Simulation summary

B2 CoFe in Pm-3m, +1.5% biaxial strain in the (110) plane
functional: PBEsol
magnetic moment: 2.25 μB/atom
experiment: unstrained CoFe (CuZn type, Pm-3m): saturation moment per atom = 2.35 μB (0 K, ordered state)

Mn2SeTe in P3m1
functional: r2SCAN
remark: not the ground state
magnetic moment: 2.50 μB/atom

AlNi8Gd2Ge in Immm
functional: PBEsol
magnetic moment: 1.18 μB/atom

GaNbMnC in P-6m2
functional: r2SCAN
magnetic moment: 0.75 μB/atom

NiFe in R-3m
functional: PBEsol
magnetic moment: 1.53 μB/atom
experiment: NiFe (alloy, Fm-3m): saturation moment per atom = 1.64 μB (magnetic induction)

Tb3TlRb2S6 in C2/m
functional: HSE06
magnetic moment: 1.50 μB/atom

Au5Fe2Si in Pbam
functional: PBEsol
remark: not the ground state
magnetic moment: 0.72 μB/atom

CoTa in R-3m
functional: r2SCAN
magnetic moment: 0.83 μB/atom

Mn6BSi2 in P-62m, spins ferromagnetic
functional: PBEsol
magnetic moment: 0.80 μB/atom

NiCo in Pmma, P = 10 GPa
functional: r2SCAN
magnetic moment: 1.31 μB/atom
experiment: Co0.5Ni0.5 (alloy, fcc, Fm-3m) at ambient pressure: saturation moment per atom = 1.173 μB (298 K)

β-oxygen in R-3m
functional: N12
magnetic moment: 1.00 μB/atom

Fe4ZnGa3 in R-3m
functional: HSE03
magnetic moment: 1.37 μB/atom

PuBr3 (plutonium tribromide) in P6_3/m
functional: r2SCAN
magnetic moment: 1.25 μB/atom

MnPtRh2 in P4/mmm, at 2.5 GPa
functional: LDA+SOC
magnetic moment: 0.72 μB/atom

orthorhombic CoMnSi, (001) biaxial strain, ε_∥ = +3%, ε_⊥ = 0
functional: MS1
magnetic moment: 1.31 μB/atom

AlAg5Mn in P4/mmm
functional: r2SCAN
magnetic moment: 0.00 μB/atom

CuCo7N2 in P4/mmm
functional: MVS
magnetic moment: 1.20 μB/atom

H4MnO2Cl2 in C2/m, +3% strain along [001], no Poisson relaxation
functional: PBEsol
remark: not the ground state
magnetic moment: 0.56 μB/atom

GaFe2C in P6_3/mmc
functional: r²SCAN+SOC
remark: not the ground state
magnetic moment: 0.75 μB/atom

FeRbF6 in R-3m, spin-parallel state
functional: WC
magnetic moment: 0.38 μB/atom

PtNi in Pmma, P = 3 GPa
functional: MS1
magnetic moment: 0.69 μB/atom
experiment: PtNi (disordered, Fm-3m) at ambient pressure: saturation moment per atom = 0.25 μB (disordered, vibrating sample magnetometer)

VTiNbS6 in R3
functional: HSE06+D3(BJ)
magnetic moment: 0.22 μB/atom

MnIr in P4/mmm, +1.5% biaxial strain parallel to (001)
functional: HSE06
magnetic moment: 0.14 μB/atom

NiPdF6 in R-3, up-down-up-down spin configuration
functional: HSE06
magnetic moment: 0.00 μB/atom
experiment: NiPdF6 (LiSbF6 type, R-3): saturation moment per atom = 0.177 μB (4.2 K, magnetization vs 1/H)